Au2Nb3 (I4/mmm, No. 139), -1.5% strain applied along the [100] axis by r²SCAN -> volume 18 Å3/atom; vs observed: unstrained Au2Nb3 (I4/mmm): volume = 17.34 Å³/atom (diffraction)
silver aluminum telluride (P42/m, No. 84) by PBEsol+D3(BJ) -> volume 29 Å3/atom; vs observed: AgAlTe2 (I-42d): volume = 29.31 Å³/atom (diffraction)